Simulation summary

Crystal; Symmetry; Case; Method; Remark; Result; measured
Cu2AuAg; Pmm2; -; EAM (force field); without LO-TO splitting; top optical phonon 210 cm-1; -
HfPtS2Se2; Imm2; -; MACE-MPA-0 (machine-learned potential); -; bulk modulus 39 GPa; -
calcite-type FeBO3; -; uniaxial [0001] strain of -0.8%; MACE-MPA-0 (machine-learned potential); not the ground state; volume 9.3 Å³/atom; unstrained FeBO3 (R-3c): volume 8.95 Å³/atom (diffraction)
Rb5AgSe3; P-62m; -; PET-MAD-S 1.6 (machine-learned potential); -; energy of formation -1.00 eV/atom; -
NaTlGeF6; F-43m; -; DFT (PBEsol); -; "lattice constant a 8.278 Å; density 4.848 g/cm³; mean distance to the nearest neighbour 2.000 Å"; -
ordered AlP0.75As0.25; P-4m2; -; DFT (PBE); -; "density 2.663 g/cm³; mean distance to the nearest neighbour 2.400 Å; lattice constant a 3.933 Å; lattice constant c 11.12 Å; mean distance from the Al site to its 4 nearest neighbours 2.408 Å"; -
Mg2VAu5B2; P4/mbm; -; DFT (PBE); -; volume 15.6 Å³/atom; -
chalcopyrite ZnGeP2; -; -; MACE-MPA-0 (machine-learned potential); -; volume 20.6 Å³/atom; volume 20.05 Å³/atom (diffraction)
Hf4ZrFeAs9; P4/n; -; DFT (PBE); -; volume 18.6 Å³/atom; -
Ge2HfSnO6; P4/m; -; MACE-MPA-0 (machine-learned potential); -; lowest optical phonon at the zone centre (negative if imaginary) -246.7 cm⁻¹; -
LiRuP; P-62m; -; PET-OMat-S (machine-learned potential); -; "elastic constant C44 77.15 GPa; Poisson's ratio (Hill average) 0.279; longitudinal speed of sound in a polycrystal 6.150 km/s; transverse speed of sound in a polycrystal 3.407 km/s; elastic Debye temperature 483.7 K"; -
GeBiSbTe4; -; sheet, uniaxial strain of +1% in the sheet plane, transverse to the shortest primitive vector; DFT (PBE); -; "hole mass (harmonic mean over directions) 0.609 m_e; energy relative to the unstrained cell 0.508 meV/atom; uniaxial stress, positive in tension 0.796 N/m"; -